Within SevenNet-l3i5 (machine-learned potential), Nb₁₂O₂₉ (C2/m, No. 12) (-1.6% isotropic strain within the (100) plane) is found to have a cell volume per atom of 14.5 Å³/atom. Measurements on unstrained Nb12O29 (C2/m) find a volume of 13.96 Å³/atom (diffraction). Bi₄Hf₅ (I4/m, No. 87) was studied in DFT-HSE06, where its cell volume per atom equals 26.1 Å³/atom. Within PET-OMat-S (machine-learned potential), Au₃MgNi₃Sc₅ (Imm2, No. 44) is found to have a cell volume per atom of 17.7 Å³/atom. Within DFT-PBEsol, RbGeO (I4/mmm) is found to have a cell volume per atom of 25.7 Å³/atom. Within DFT-PBEsol, Ni₅Sn (C2/m, No. 12) (FM) is found to have a cell volume per atom of 11.7 Å³/atom. CdHg₃STe₃ (Amm2, No. 38) was studied in Stillinger-Weber (force field), where its cell volume per atom equals 31.3 Å³/atom. Within MS0, Cs2GeBr4 (I4/mmm) is found to have a cell volume per atom of 39.7 Å³/atom. Within MACE-MPA-0 (machine-learned potential), CoY₃Zn₂ (P4/mmm, No. 123) is found to have a cell volume per atom of 21.5 Å³/atom. Within rVV10, WMo3SSe7 (P3m1) is found to have a cell volume per atom of 21.0 Å³/atom. Ga₂SeTe (P6₃mc, No. 186) was studied in r²SCAN+D3(BJ), where its cell volume per atom equals 27.4 Å³/atom. Within DFT-PBEsol, AlGa₃N₃Sb (Pm, No. 6) is found to have a cell volume per atom of 15.6 Å³/atom. Within DFT-r2SCAN, BiCoRh₂ (I4/mmm, No. 139) (all spins aligned parallel) is found to have a cell volume per atom of 15.5 Å³/atom. Within SevenNet-0 (machine-learned potential), Al₆AuCuLa₆Si₄ (P6̄2m, No. 189) is found to have a cell volume per atom of 22.3 Å³/atom. Within PET-OMat-S (machine-learned potential), Ge₇Si (P4̄m2, No. 115) is found to have a cell volume per atom of 23.4 Å³/atom. Within SevenNet-0+D3(BJ) (machine-learned potential), CSe₂ (Pnma, No. 62) (remark: doubtful: it relaxed to a cell whose proportions differ from the given one's by over 8%) is found to have a cell volume per atom of 30.1 Å³/atom. S₁₀V₄Zr (P3̄m1, No. 164) was studied in rev-vdW-DF2, where its cell volume per atom equals 17.8 Å³/atom.